DFT results

Fr$_5$CuO$_2$Te in P4/mmm ((110) in-plane biaxial strain of -2%) was studied in HSE06 hybrid DFT, where its cell volume per atom equals 39.5 A^3/atom.

Within r2SCAN+D3(BJ)-ATM, Sc$_2$AsPO$_6$ in R3m (remark: doubtful) is found to have an electron effective mass of 2.87 m_e.

Within DFT-LDA, NaBaAs in P$\bar{6}$m2 is found to have a cell volume per atom of 29.1 A^3/atom.

Within HSE06 hybrid DFT, ζ′-Au$_5$Sn (at 10 GPa) is found to have a cell volume per atom of 17.2 A^3/atom. In the lab, Au5Sn (R32) at ambient pressure shows a volume of 17.88 Å³/atom (diffraction).

Within r2SCAN-L, CdHgZn$_4$Te$_6$ in P3m1 is found to have a calculated band gap E$_g$ of 0.63 eV.

Within DFT (PBEsol), ordered Cd$_{0.375}$Hg$_{0.625}$S$_{0.75}$Se$_{0.25}$ in P3m1 is found to have a K$_0$ of 58 GPa.

Within r2SCAN meta-GGA, TiV$_2$Ga$_3$ in Cmmm is found to have a formation energy per atom of -0.36 eV per atom.

LiHfPtTl in F$\bar{4}$3m was studied in PET-OMAD-S (machine-learned potential), where its formation energy per atom equals -0.53 eV per atom.

Within EAM (force field), Cu$_2$Au$_2$Ag in C2/c (+1.5% biaxial (001) strain at constant perpendicular cell length) is found to have an E$_{strain}$ of 6.369 meV/atom and a mean in-plane stress σ$_∥$ (positive = tensile) of 4.339 GPa.

La2AlTe in Cmcm (on the lattice of La2InTe) was studied in BEEF-vdW, where its electronic DOS in a window of about ±0.2 eV centered on the Fermi energy equals 0.911 states/eV per atom.

Within HSE06 hybrid DFT, Ni$_2$CuAl in I$\bar{4}$m2 (remark: doubtful: it includes the strain energy of another functional's geometry) is found to have a formation energy per atom of -0.30 eV per atom. Measurements on Ni2CuAl (alloy, Pm-3m) find a formation enthalpy of -155.6 kJ/mol (high-temperature direct reaction calorimetry).

Within DFT-LDA, ordered Hf$_{0.5}$Zr$_{0.5}$SeTe in P$\bar{3}$m1 ((0001) in-plane biaxial strain of +1%) is found to have an electronic DOS in a window of about ±0.2 eV centered on the Fermi energy of 0.250 states/eV per atom.

Cd$_2$HgSTe$_2$ in Imm2 was studied in r2SCAN meta-GGA, where its electron effective mass equals 0.06 m_e.

Ti$_2$IrB$_2$ in P4/mbm was studied in SevenNet-0 (machine-learned potential) (remark: doubtful: it relaxed to a cell whose proportions differ from the given one's by over 8%), where its K$_0$ equals 259 GPa.

Within AM05+SOC, Sb3AlAs4 in P3m1 (on the lattice of In3AlAs4) is found to have an electronic DOS in a window of about ±0.2 eV centered on the Fermi energy of 0.497 states/eV per atom.

Within mBJ, Sb$_2$S$_2$Se in R$\bar{3}$m (at 1 GPa) is found to have a calculated minimum vertical band gap of 0.875 eV. When Sb2S2Se (alloy, Pnma) is measured, the band gap is 1.42 eV (film, optical transmission).

ordered In$_{0.75}$Ga$_{0.25}$Se$_{0.75}$S$_{0.25}$ in R3m (at 3 GPa) was studied in r2SCAN+D3(BJ), where its lattice parameter a equals 3.844 Å, its c-axis length equals 47.53 Å, its density equals 5.595 g/cm^3, its mean nearest-neighbour distance equals 2.538 Å, its shortest Ga–neighbor distance in the first coordination shell equals 2.476 Å and its longest Ga bond length in the first coordination shell equals 2.575 Å.

Within MACE-MPA-0 (machine-learned potential), Ta$_2$NbVN$_4$ in P4mm (remark: not the ground state) is found to have a shear modulus (VRH average) of 111.3 GPa, an aggregate Young's modulus Y (VRH) of 297.7 GPa, a single-crystal elastic constant C11 of 483.5 GPa, a single-crystal elastic constant C12 of 317.5 GPa, a single-crystal elastic constant C13 of 217.5 GPa and a single-crystal elastic constant C33 of 357.5 GPa.

copper(I) gallium oxide (CuGaO$_2$) in I$\bar{4}$2d was studied in PET-OMAD-S (machine-learned potential), where its energy per atom referenced to the R$\bar{3}$m structure equals 174.3 meV/atom.

Within SCAN, Na$_2$Rh in Fm$\bar{3}$m (at 1 GPa) is found to have an electronic DOS in a window of about ±0.2 eV centered on the Fermi energy of 1.798 states/eV per atom, a mean carrier speed at the Fermi energy of 1.025 10⁵ m/s, a spin polarisation of the electronic states near the Fermi level of -93.12 % and a highest spin magnetic moment among all atomic sites of 0.838 μ_B.

LaTiC in Pmmn (in the LaScC lattice) was studied in optB88-vdW, where its calculated band gap E$_g$ equals 0.00 eV.

Within HSE12s, AuSnSb in P3m1 is found to have a K$_0$ of 54 GPa.

Within r2SCAN meta-GGA, Pb2Sn2HgTe5 in Cm is found to have a lattice parameter a of 8.017 Å, a unit-cell parameter b of 4.576 Å, a c-axis length of 18.41 Å, a density of 7.335 g/cm^3, a mean nearest-neighbour distance of 2.964 Å and a β (conventional cell) of 92.68 degrees.

AlB3Sb4 in R3m was studied in DFT (PBEsol), where its lowest zone-centre optic mode frequency (negative when imaginary) equals 44.43 cm-1.

TiSi$_3$C$_4$ in P3m1 (uniaxially strained by +2.4% along [1$\bar{1}$00], zero transverse strain) was studied in HSE06 hybrid DFT, where its calculated minimum vertical band gap equals 2.224 eV.

Within vdW-DF2, Be$_3$ZnSe$_4$ in Amm2 is found to have a cell volume per atom of 20.0 A^3/atom.

VNi$_5$ in P$\bar{1}$ was studied in HSE06 hybrid DFT, where its electronic DOS in a window of about ±0.4 eV centered on the Fermi energy equals 0.604 states/eV per atom.

Mg$_5$Pt$_3$ in Cmmm was studied in rev-vdW-DF2, where its electronic DOS in a window of about ±0.2 eV centered on the Fermi energy equals 0.304 states/eV per atom.

Within DFT (PBEsol), CuYTe$_2$ in I$\bar{4}$2d is found to have a directionally averaged hole effective mass (harmonic mean) of 1.477 m_e, a single-crystal elastic constant C11 of 58.98 GPa, a single-crystal elastic constant C12 of 44.55 GPa, a single-crystal elastic constant C13 of 44.92 GPa and a single-crystal elastic constant C33 of 46.14 GPa.

MgHg$_2$S$_3$ in P3m1 was studied in AM05, where its calculated band gap E$_g$ equals 0.20 eV.

Y$_2$InGe in Amm2 (in the La$_2$InGe lattice) was studied in mBEEF, where its electronic DOS in a window of about ±0.2 eV centered on the Fermi energy equals 0.682 states/eV per atom and its mean carrier speed at the Fermi energy equals 3.797 10⁵ m/s.

Within DFT (PBEsol), ordered SrSe$_{0.25}$S$_{0.75}$ in Pm$\bar{3}$m is found to have a directionally averaged hole effective mass (harmonic mean) of 0.460 m_e, a shear modulus (VRH average) of 33.07 GPa, an aggregate Young's modulus Y (VRH) of 81.56 GPa, an ω$_{max}$(Γ) of the simulation cell of 200.2 cm-1, an alloy formation enthalpy from the Fm$\bar{3}$m parent compounds SrS and SrSe of 11.06 meV/atom and a Poisson's ratio (Hill) of 0.233.